Calculations on an atomically thin sheet of Sb2SeTe2 (#160) (2-layer stack) with r2SCAN+D3(BJ) yield a theoretical bandgap of 0.50 eV. In experiments on bulk Sb2SeTe2 (alloy, R-3m), the band gap is 0.24 eV (300 K, infrared transmission).
Calculations on an atomically thin sheet of alpha-germanium(II) selenide (4-layer stack) with PBE+rVV10L yield a theoretical bandgap of 0.81 eV. Experiment gives GeSe (Pnma) a band gap of 1.26 eV (nanostructure, 4 layers, diffuse reflectance).